First-principles data

Ti<sub>3</sub>NbSi<sub>2</sub>Ge<sub>2</sub> in Pm by SevenNet-0 (machine-learned potential) => frequency of the lowest Γ-point optical mode (negative values denote imaginary frequencies) 94.79 cm-1
WC-type VN by GGA-PBEsol => Debye temperature Θ<sub>D</sub> from the average sound velocity 1066 K; vs experimental value: VN (B1, Fm-3m): Debye temperature 420 K (calorimetric, computed per mole of metal atoms only, low-temperature specific heat)
Cs4HFBr2 in P2/m by r²SCAN => frequency of the highest optical mode at Γ in the computed cell 538.1 cm-1
Si<sub>2</sub>CGe in Fmm2 by HSE06 => average volume per atom 16.3 Å^3/atom
Sc2RuIn in P4/mmm, at 1.5 GPa by PET-OMat-S (machine-learned potential) => frequency of the lowest Γ-point optical mode (negative values denote imaginary frequencies) 111.5 cm-1
FeK<sub>2</sub>GeTe<sub>4</sub> in I-42m, +1% uniaxial strain along [001] by WC => highest spin magnetic moment among all atomic sites 3.150 μ_B
2H-WSe2 in P63/mmc, +3% shear strain between [11-20] and [0001] by LDA (VWN) => computed minimum direct energy gap 1.482 eV; vs experimental value: unstrained WSe2 (P63/mmc): smallest direct gap 1.69 eV (0 K, reflectance of the A exciton)
PtTi<sub>2</sub>S<sub>3</sub>Se<sub>3</sub> in P3m1 by GGA-PBEsol => DOS within ~0.2 eV of E<sub>F</sub> 0.220 states/eV per atom
CuNiRhHf in Pmmm, +1.6% biaxial strain in the (001) plane by r2SCAN+rVV10 => average volume per atom 13.9 Å^3/atom
LuScGe2 in Amm2 by r²SCAN => density ρ 7.567 g/cc, average distance from each atom to its closest neighbor 2.728 angstrom, lattice parameter a 3.823 angstrom, unit cell dimension b 4.081 angstrom, cell length c 10.27 angstrom, mean Lu-site bond distance (CN = 7) 2.909 angstrom
Sr2CaCu in P4mm, on the lattice of Sr2CaAu by GGA-PBEsol => e-ph resistivity at 300 K (I ∥ ab) 28.88 μΩ·cm, e-ph resistivity at 300 K (I ∥ c) 21.76 μΩ·cm, electron-phonon coupling parameter 0.277, electron MFP at 300 K 8.922 nm
TiZrHfSe<sub>6</sub> in P312, at 0.5 GPa by r2SCAN+D3(BJ) => average volume per atom 23.9 Å^3/atom
Bi<sub>3</sub>SbS<sub>4</sub>F<sub>4</sub> in Pm by r2SCAN+D3(BJ) => E<sub>f</sub> -1.41 eV/atom
Cd<sub>2</sub>BeTe<sub>3</sub> in Cc by GGA-PBEsol => average volume per atom 29.4 Å^3/atom
Sr<sub>2</sub>Ge in Fm-3m, -1.5% uniaxial strain along [111], other dimensions held by SevenNet-0 (machine-learned potential) => energy relative to the unstrained structure 0.841 meV per atom, stress along the uniaxial loading direction (positive for tension) -0.485 GPa
In<sub>5</sub>NP<sub>3</sub>As in R3m by revM06 => computed minimum direct energy gap 0.691 eV